{"compound": "BiCs2F6", "space_group": "P-3m1", "method": "HSEsol", "remark": "doubtful: the average over energy may be far from the value at the Fermi level itself, and can even change the other way", "DOS near E_F (about ±0.4 eV) [states/eV per atom]": 0.299}
{"compound": "AlGa5As5Sb", "space_group": "Cm", "system": "Bi on the Sb site, substitution level 1/4", "method": "r²SCAN+SOC", "remark": "doubtful: it includes the strain energy of another functional's geometry", "substitution energy [eV]": 0.7}
{"compound": "NiCoGe", "system": "(10-10)-cut slab, thickness: approx. 11 Å, indexing: ordered cell, substitution: Ir for outermost Co", "method": "HSE06", "theoretical band gap [eV]": 0.0}
{"compound": "LaSc2Al3", "space_group": "P4/mmm", "system": "(110) surface, 7.3 Å film", "method": "r2SCAN", "mean nearest-neighbour distance [Å]": 2.977, "film thickness measured between the outermost atomic centers [Å]": 5.698, "minimum interatomic distance [Å]": 2.898}
{"compound": "InZnMoF6", "space_group": "P312", "system": "(11-20) face, 5.5 Å thick film", "method": "r²SCAN+rVV10", "theoretical band gap [eV]": 1.9}
{"compound": "InCuTe2", "space_group": "I-42d", "system": "Ag on the Cu site, substitution level 1/8", "method": "optB88-vdW", "remark": "doubtful: it includes the strain energy of another functional's geometry", "substitution energy [eV]": 0.0}
{"compound": "Pb3SnSe4", "space_group": "Cmmm", "system": "Bi substituting for Pb (site 2 of 2), 16.7% Bi", "method": "LDA", "remark": "doubtful", "net magnetic moment of the simulation cell (spin only) [Bohr magnetons]": 0.000, "maximum site-projected spin moment [Bohr magnetons]": 0.000}
{"compound": "SiN2", "space_group": "Pa-3", "system": "(110) surface, 7.9 Å film", "method": "HSE06", "surface energy [J/m2]": 4.8}
{"compound": "SnCsSe3", "space_group": "P-1", "system": "(100) face, 17.7 Å thick film", "method": "HSE06", "ionization potential (IP) [eV]": 5.7}
{"compound": "fcc Ag", "method": "r2SCAN", "DOS near E_F (about ±0.2 eV) [states/eV per atom]": 0.258, "Fermi velocity averaged over the Fermi surface [10⁵ m/s]": 14.69}
{"compound": "Al2GaNi4Y", "space_group": "R-3m", "system": "neutral Al on the Y site, 32-site supercell", "method": "HISS", "remark": "doubtful: the average over energy may be far from the value at the Fermi level itself, and can even change the other way", "DOS near E_F (about ±0.4 eV) [states/eV per atom]": 0.336}
{"compound": "Zn4Pt3La2Mg", "space_group": "C222", "system": "Hg on the Zn site (site 1 of 3), substitution level 1/12", "method": "HSE06", "substitution energy [eV]": 0.5}
{"compound": "tetragonal perovskite NbKO3", "system": "Eu on the K site, x_Eu = 16.7%", "method": "optPBE-vdW", "theoretical max. energy gap near E_F [eV]": 1.804, "theoretical energy gap between occupied and unoccupied states [eV]": 0.000}
{"compound": "PdRb2N2O4Cl2", "space_group": "Cmce", "system": "S on the O site, substitution level 1/16", "method": "TM", "remark": "doubtful: it includes the strain energy of another functional's geometry", "substitution energy [eV]": 1.8}
{"compound": "ZnCu2CaBa2O6", "space_group": "P4/mmm", "system": "(101) face, 11.0 Å thick film", "method": "WC", "DOS near E_F (about ±0.2 eV) [states/eV per atom]": 0.243}
{"compound": "AuPtW", "space_group": "P4/nmm", "system": "(100) face, 4.2 Å thick film", "method": "TM", "remark": "doubtful: it includes the strain energy of another functional's geometry", "surface energy [J/m2]": 2.7}
{"compound": "TiTa2C3", "space_group": "Pmmm", "system": "neutral Ti on the Ta site (site 2 of 3), 48-atom simulation cell, with respect to the elemental phases", "method": "r²SCAN+SOC", "remark": "doubtful: it includes the strain energy of another functional's geometry", "ΔE_f [eV]": -0.6}
{"compound": "KCuTe", "space_group": "P63/mmc", "system": "neutral Cu vacancy, 24-atom cell", "method": "LDA", "remark": "doubtful", "net magnetic moment of the simulation cell (spin only) [Bohr magnetons]": 0.002, "maximum site-projected spin moment [Bohr magnetons]": 0.000}
{"compound": "Ti2PtPd", "space_group": "Cmmm", "method": "HSEsol", "DOS near E_F (about ±0.4 eV) [states/eV per atom]": 0.802}
{"compound": "AlNiLaMg", "space_group": "Cmc2_1", "system": "(110) face, 11.9 Å thick film", "method": "r2SCAN", "surface energy [J/m2]": 1.3}
{"compound": "Al4PtIr3", "space_group": "P4/mmm", "system": "(110) face, 8.2 Å thick film", "method": "r2SCAN", "surface energy [J/m2]": 2.2}
{"compound": "half-Heusler IrNbGe", "system": "neutral Li interstitial defect, 24-site supercell", "method": "HSE06", "remark": "doubtful", "net magnetic moment of the simulation cell (spin only) [Bohr magnetons]": 0.250, "maximum site-projected spin moment [Bohr magnetons]": 0.034}
{"compound": "Ba2F2BrI", "space_group": "P4mm", "system": "neutral H interstitial defect, 24-site supercell", "method": "HSE06", "remark": "doubtful: two programs disagree under PBEsol", "maximum site-projected spin moment [Bohr magnetons]": 0.679}
{"compound": "Ni5ZrAs", "space_group": "P4/mmm", "system": "Ga on the As site, substitution level 1/4", "method": "r2SCAN", "lattice parameter along the a axis [Å]": 3.735, "lattice parameter c [Å]": 6.540, "average nearest-neighbor distance at the 8-coordinate dopant site [Å]": 2.367, "relative change in mean atomic volume [%]": -0.177}
{"compound": "Sc2S3", "space_group": "R-3", "system": "Ti on the Sc site (site 1 of 3), substitution level 1/12", "method": "r2SCAN", "theoretical energy gap between occupied and unoccupied states [eV]": 0.548}
{"compound": "ordered Ba0.5Ca0.5ZnGa", "space_group": "P-3m1", "system": "Cd on the Ga site, substitution level 1/8", "method": "vdW-DF-cx", "DOS near E_F (about ±0.4 eV) [states/eV per atom]": 0.556}
{"compound": "VZnO3", "space_group": "Pnma", "system": "(001) face, 5.0 Å thick film", "method": "r2SCAN", "theoretical band gap [eV]": 0.6}
{"compound": "ordered Hf0.6Zr0.4S0.2Se1.8", "space_group": "Cm", "method": "rVV10", "remark": "doubtful", "CBM effective mass [m₀]": 0.51}
{"compound": "beta-B3Si", "system": "C on the B site (site 4 of 4), substitution level 1/24", "method": "PBEsol", "theoretical max. energy gap near E_F [eV]": 1.387, "theoretical energy gap between occupied and unoccupied states [eV]": 0.000, "observed": "undoped B3Si (Imma): band gap 2.0 eV (diffuse reflectance)"}
{"compound": "Pd2NiTe6", "space_group": "P-31m", "method": "HSE06", "theoretical band gap [eV]": 0.0}
{"compound": "Nb2MoAlC2", "space_group": "P3m1", "system": "neutral Al vacancy (next to 6 Al, 3 Mo and 3 Nb), 48-atom cell, from the pure elements", "method": "HSE06", "remark": "doubtful: it includes the strain energy of another functional's geometry", "ΔE_f [eV]": 2.2}
{"compound": "Ge2PtSe2Te2", "space_group": "C2/m", "system": "two-dimensional structure, layer count 1", "method": "rVV10", "hole eff. mass (directional harmonic avg.) [m₀]": 0.386}